We ran PBE+D3(BJ) on ScAuSSe (space group P3m1) (remark: doubtful) and found that its unit-cell parameter c is 6.116 Å.
We ran PET-OMat-S (machine-learned potential) on ordered Ga0.6In0.2Al0.2N (space group Cm) and found that its lowest zone-center optical phonon frequency (negative if imaginary) is -68.17 cm-1.
When Ni2Al5 (space group I4/mmm) (-1.2% uniaxial strain along [110]) is calculated with PBEsol, the average DOS within approximately ±0.2 eV of the Fermi level is 0.326 states/eV per atom.
When orthorhombic silicon diselenide (space group Ibam) is calculated with HSE06@PBE, the theoretical Eg is 2.35 eV. In the lab, SiSe2 (phase not stated) shows a band gap of 2.4 eV.
We ran PBE on Sr2TiMnO6 (space group P4/mmm) (at 8 GPa) (remark: not the ground state) and found that its maximum local spin moment is 2.564 μ_B.
When SrAl2NbO6 (space group I-42m) is calculated with AM05 (remark: doubtful: it includes the strain energy of another functional's geometry), the E_form is -2.68 eV/atom.
We ran EAM (force field) on tetrataenite (FeNi) (P4/mmm starting geometry) and found that its E − E(CsCl-type) is -57.76 meV per atom.
We ran SCAN on SnGaMn6 (space group P-6m2) (remark: not the ground state) and found that its net spin moment is 2.15 Bohr magnetons per atom.
We ran r2SCAN on half-Heusler PtMgSb and found that its lowest zone-center optical phonon frequency (negative if imaginary) is 135.0 cm-1.
When rosiaite-type lead metaantimonate (biaxial ε∥ = +2.4%, (10-10) plane) is calculated with r2SCAN, the lowest zone-center optical phonon frequency (negative if imaginary) is 53.50 cm-1, the average high-frequency dielectric constant is 4.050 and the orientationally averaged refractive index in the long-wavelength limit is 2.012. When unstrained PbSb2O6 (P-31m) is measured, the refractive index is 1.92 (at 589 nm, along c, immersion in Cargille liquids).
When ordered W0.5Mo0.5O3 (space group P4mm) (external pressure of 6 GPa) is calculated with PBE0@PBE, the theoretical minimum direct energy gap is 2.443 eV.
We ran PBEsol on LuScO3 (space group P3m1) and found that its cell volume per atom is 11.5 Å³ per atom.
We ran PBE0@PBE on GeSi2O6 (space group C2) (biaxial ε∥ = +1.5%, (001) plane) and found that its theoretical Eg is 7.21 eV.
When lithium nickel oxide (space group C2/m) (external pressure of 10 GPa) is calculated with PBEsol, the average DOS within approximately ±0.2 eV of the Fermi level is 0.604 states/eV per atom, the average electron speed at the Fermi level is 1.672 10⁵ m/s, the spin polarization around the Fermi energy is 99.91 % and the maximum local spin moment is 0.730 μ_B.
We ran PBE on Ga2CoFe (space group P4/mmm) (-3.6% uniaxial strain parallel to [110]) and found that its net spin moment is 0.11 Bohr magnetons per atom.
When potassium aluminum molybdate (space group P-3m1) (external pressure of 6 GPa) is calculated with PBEsol, the cell volume per atom is 14.0 Å³ per atom.
When ordered Hf0.5Ti0.5S0.5Se1.5 (space group P3m1) (external pressure of 3 GPa) is calculated with PBE (remark: doubtful), the average DOS within approximately ±0.2 eV of the Fermi level is 0.207 states/eV per atom.
We ran PET-OMAD-S (machine-learned potential) on PtSi (space group Pm-3m) and found that its E_form is -0.30 eV/atom. Experimentally, PtSi (Pnma) has a formation enthalpy of -120 kJ/mol (298.15 K).
When Na3AsSe3 (space group P213) (biaxial ε∥ = -2.4%, (001) plane) is calculated with LDA, the theoretical minimum direct energy gap is 1.873 eV.
When ordered NbMoS0.5Se3.5 (space group P3m1) is calculated with PBE+D3(BJ), the a-axis lattice constant is 3.333 Å, the unit-cell parameter c is 25.03 Å, the mass density is 6.639 g/cc, the average nearest-neighbor distance ⟨dNN⟩ is 2.537 Å, the minimum first-shell coordination distance d_min of Se is 2.536 Å and the largest Se–ligand distance in the first coordination shell is 2.591 Å.
We ran PBEsol on PbGeCSi (space group P3m1) (-2.4% biaxial strain in the (0001) plane) and found that its cell volume per atom is 19.0 Å³ per atom.
We ran r2SCAN on PtCo2Fe (space group Cm) and found that its average DOS within approximately ±0.4 eV of the Fermi level is 0.822 states/eV per atom, its spin polarization around the Fermi energy is -67.30 % and its maximum local spin moment is 3.083 μ_B.
We ran PBEsol on SnWO5 (space group I4mm) and found that its theoretical Eg is 2.21 eV.
We ran r2SCAN on Pb3SiSe (space group P3m1) and found that its average DOS within approximately ±0.2 eV of the Fermi level is 0.342 states/eV per atom.
When SnGeSeTe (space group Pmc21) (-2% biaxial strain in the (100) plane) is calculated with LDA, the theoretical Eg is 0.28 eV.
We ran PBEsol on NiFeMn (space group Imm2) (biaxial ε∥ = +1.2%, (001) plane) (remark: doubtful: the average over energy may be far from the value at the Fermi level itself, and can even change the other way) and found that its average DOS within approximately ±0.2 eV of the Fermi level is 1.491 states/eV per atom.
We ran mBJ on B3N2P (space group Imm2) and found that its electron effective mass m* is 0.37 m0.
When Pt2Mo-type Ni2V (biaxial ε∥ = -1%, (100) plane) is calculated with LDA, the cell volume per atom is 10.5 Å³ per atom. As measured, unstrained Ni2V (Immm) has a volume of 11.57 Å³/atom (diffraction).
When Sn2InCu3Ag2 (space group Pm) (external pressure of 3 GPa) is calculated with PBE, the cell volume per atom is 18.0 Å³ per atom.
We ran LDA on Al4C2Sn (space group R3m) (external pressure of 8 GPa) and found that its average DOS within approximately ±0.2 eV of the Fermi level is 0.231 states/eV per atom.
We ran PET-MAD-S 1.6+D3(BJ) (machine-learned potential) on AlY5N6 (space group P-6m2) and found that its E_form is -1.75 eV/atom.
When WSeTe (space group P-6m2) is calculated with LDA (remark: doubtful), the average high-frequency dielectric constant is 15.20 and the orientationally averaged refractive index in the long-wavelength limit is 3.899.